crystal & symmetry & case & method & remark & result & lab value \\
\hline
Ga3Al5N7As & Cm & Mg substituting for Ga (site 1 of 3), 1 in 6 & PBEsol & - & energy of substitution -0.74 eV & - \\
Rb2AuCl & R-3m & - & HSE06 & - & theoretical bandgap 3.14 eV & - \\
HfSnPtSe$_6$ (hafnium tin platinum selenide) & R3 & 2D sheet, 1 layer & HISS & - & CBM effective mass 0.95 m_0 & - \\
Rb$_2$NaCrF$_6$ (rubidium sodium chromium fluoride) & Fm$\bar{3}$m & - & PBEsol & - & cell volume per atom 14.8 Å^3/atom & volume = 14.91 Å³/atom (diffraction) \\
La-Pd-Zn compound La$_2$PdZn & P2$_1$/m & neutral vacancy on the La sublattice (next to 3 Pd and 4 Zn), 32-atom cell, from the pure elements & r2SCAN+rVV10 & doubtful: it includes the strain energy of another functional's geometry & formation enthalpy 2.47 eV & - \\
NiBiTe (nickel bismuth telluride) & Pmn2$_1$ & - & rVV10 & doubtful: it includes the strain energy of another functional's geometry & E$_{form}$ -0.11 eV/atom & - \\
Al & - & slab cut parallel to the (10$\bar{1}$1) plane, about 11 Å thick, with Co for the outermost Al & optB86b-vdW & - & near-Fermi-level density of states (DOS, window half-width ≈ 0.2 eV) 0.483 states/eV per atom & - \\
CaY2Ru & P4/mmm & (110) surface, 12.0 Å film & r2SCAN & - & avg. NN distance r$_{NN}$ 3.031 Å; film thickness t from the outermost nuclear positions 10.68 Å; minimum atomic pair distance r$_{min}$ 2.717 Å & - \\